Crystal	Space group	Case	Theory	Volume per atom [Å^3/atom]	expt.
tetragonal CdMgTe2	I-42d	-	GGA-PBEsol	34	-
BaNi3O4	Cmmm	-	r²SCAN	15	-
In3GaAs4	Pmm2	-	MACE-MPA-0 (machine-learned potential)	28	-
tetragonal Al2GeS	I-42d	(110)-plane biaxial strain: -1.5%	HSE	22	-
CaIrRuGe2	I-4m2	-	PET-OMAD-S (machine-learned potential)	18	-
Sc5Co4Ni	P4/mmm	+2.4% uniaxial strain along [100]	r²SCAN	16	-
trigonal ScInK2S4	P-3m1	-	r2SCAN0	23	-
tetragonal AgPdY2	P4/mmm	-	DFT-LDA	21	-
hexagonal TaNiP2	P63/mmc	-	r²SCAN	14	-
monoclinic Zn2Sn2Se3Te	Cm	-	HSEsol	27	-
PdGeSe4	P2/m	-	DFT-LDA	21	-
Mg4IrNiIn2	P-6m2	-	MACE-MPA-0 (machine-learned potential)	19	-
monoclinic Al2Li2SeTe3	C2	-	GGA-PBEsol	28	-
chalcopyrite InCuTe2	-	-	PET-MAD-S 1.6 (machine-learned potential)	30	volume = 29.33 Å³/atom (diffraction)
InCu	P63/mmc	at 10 GPa	HSE	17	-
trigonal Sn2GeSi5	P3m1	(0001)-plane biaxial strain: +1.6%	r²SCAN	25	-
Mo6GaSb	Pm-3	-	mBEEF	15	-
CuAt	F-43m	-	HSEsol	29	-
cubic BTaO4	F-43m	-	AM05	18	BTaO4 (I41/amd): volume = 8.82 Å³/atom (diffraction)
trigonal CuPt2LaSi2	P-3m1	-	GGA-PBEsol	17	-
orthorhombic Pt2Ta	Immm	-	WC	16	Pt2Ta (Cmcm): volume = 15.90 Å³/atom (diffraction)
rhombohedral LaCa2O2	R-3m	-	r2SCAN+rVV10	19	-
W2Mo2S7Se	P3m1	+1.5% biaxial strain in the (0001) plane	HSE06+D3(BJ)	17	-
YTaN2	R-3m	-	optB88-vdW	12	-
ZnMoN2	P63mc	-	PET-MAD-S 1.6 (machine-learned potential)	10	-
orthorhombic PbCaTe2	Cmmm	-	SCAN	33	-
Ta2PtPd	Cmmm	+1.5% biaxial strain in the (001) plane	PET-OMat-S (machine-learned potential)	17	-
orthorhombic Au4V	Fmmm	-	r²SCAN	17	-
CsRb2MgBr5	Immm	+0.75% biaxial strain in the (100) plane	r2SCAN+D3(BJ)	37	-
In7As2Sb5	R3m	-	r²SCAN	33	-
orthorhombic CaS2	Immm	-	DFT-LDA	22	-
rhombohedral Al4ZnSb4S	R3m	-	GGA-PBEsol	27	-